DFT results

Formula, Space group, System, Functional, Remark, Work function [eV], observed
GeBi2Te4, R3m, "sheet, 2 layers", DFT (LDA), doubtful, 4.51, -
HfTiTaN3, P3m1, "(11-20) surface, 6.1 Å film", DFT-r2SCAN, -, 3.31, -
Al (aluminum), -, "(1 1 0)-oriented surface, 5.7 Å film", DFT-r2SCAN, -, 4.19, "work function = 4.3 eV (fcc, (110) face, ultraviolet photoemission)"
In2SbBi, "P4mm, #99", "2D slab, 2 layers", rVV10, doubtful, 4.30, -
MoRu3(0001) slab, "P6_3/mmc, #194", 8.6 Å film, DFT-r2SCAN, -, 4.63, -
PtNiCuAl2(11-20) slab, "P3m1, #156", 6.1 Å film, DFT-PBEsol, -, 4.72, -
AsPTe3, -, "neutral P vacancy (VP) in a sheet, 30-atom cell", DFT-PBE, -, 4.77, -
NbBi, I41md, "(110) surface, 8.2 Å film", DFT-r2SCAN, -, 3.87, -
ZrSeTe, "P3m1, #156", "2D slab, 3 layers", DFT-r2SCAN, doubtful, 4.97, -
CoPtGeSi(1 0 0) slab, "Pmn2_1, #31", 8.7 Å film, optB86b-vdW, -, 4.93, -
PtNi2(0 0 1) slab, "P2/m, #10", 6.3 Å film, vdW-DF-cx, -, 5.36, -
rock-salt ZrN, Fm-3m, "(001) surface, 15.9 Å film", WC, -, 2.17, ZrN (Fm-3m): work function = 3.9 eV
fcc titanium(0 0 1) slab, -, 16.2 Å film, DFT-PBEsol, -, 4.17, Ti (P63/mmc): work function = 4.33 eV (clean surface in vacuum)
BiSbTe3, -, "neutral Te on the Bi site (TeBi) in a sheet, 20-atom cell", DFT-PBE, -, 4.59, -
3R-tantalum disulfide, -, "2D slab, 1 layer", DFT (LDA), -, 6.17, TaS2 (P63/mmc): work function = 5.6 eV
Fe4Ni, -, "slab cut parallel to the (001) plane, about 7 Å thick, with Ru for the outermost Fe", DFT-PBE, -, 4.52, -